First-principles data

Calculations on Cs₂HgCl₄ (cesium tetrachloromercurate) (Pnma) with r²SCANh (remark: from a calculation that gave no moduli) yield an elastic constant C11 of 32.1 GPa, an elastic constant C12 of 7.6 GPa, an elastic constant C13 of 6.6 GPa, an elastic constant C33 of 11.4 GPa, an elastic constant C44 of 0.2 GPa and an elastic constant C66 of 1.9 GPa.

Calculations on CdCl₂ (cadmium chloride) (R3̄m) with RPBE (remark: it relaxed far from the starting structure; without LO-TO splitting) yield a highest zone-center phonon frequency of 196 cm⁻¹.

With RPA, we obtain for zirconium nickel tin half-Heusler (based on the r2SCAN crystal structure) a cohesive energy of 5.28 eV per atom.

Calculations on bixbyite-type thulium(III) sulfide with r²SCAN+rVV10 yield a volume of 24 Å³ per atom. As measured, it has a volume of 24.35 Å³/atom (diffraction).

With LAK, we obtain for wurtzite cadmium sulfide (P6₃mc) (remark: without LO-TO splitting) a highest zone-center phonon frequency of 294 cm⁻¹. As measured, CdS (F-43m) has a highest zone-centre phonon of 246 cm⁻¹ (film, 4.1 nm, 100 K, in situ resonant Raman).

Calculations on Fe₃Si (triiron silicide) (Fm3̄m) with LAK yield a spin moment of Fe of 2.85 μB. In experiments on it, the ordered moment is 2.2 μB (D0_3 (AlFe3 type), for Fe, 0 K, C site).

With vdW-DF-cx, we obtain for CaMgSi (calcium magnesium silicide) (Pnma) a lattice constant a of 7.410 Å, a lattice constant b of 4.410 Å and a lattice constant c of 8.257 Å. Experimentally, it has a = 7.476, b = 4.426, c = 8.301 Å (powder XRD, on the paper's own axes).

Calculations on NH6AsO4 (I-42d) with r²SCAN+rVV10 yield a cohesive energy of 3.73 eV per atom.

With LC-ωPBE, we obtain for CsCu₂I₃ (Cmcm) (after r2SCAN+rVV10 structural relaxation) a calculated least direct gap of 7.93 eV.

With BLYP, we obtain for double perovskite barium zinc tungstate a formation energy of -2.5 eV per atom.

With revTPSS, we obtain for spinel mercury chromium selenide a net magnetic moment of 0.9 μB per atom. In the lab, it shows a net moment of 0.857 μB/atom (give or take 0.1, at 2 K, by magnetometry, on a single crystal).

Calculations on cerussite (lead carbonate) (Pnma) with vdW-DF-cx yield a volume of 13 Å³ per atom. Measurements on it find a volume of 13.50 Å³/atom (diffraction).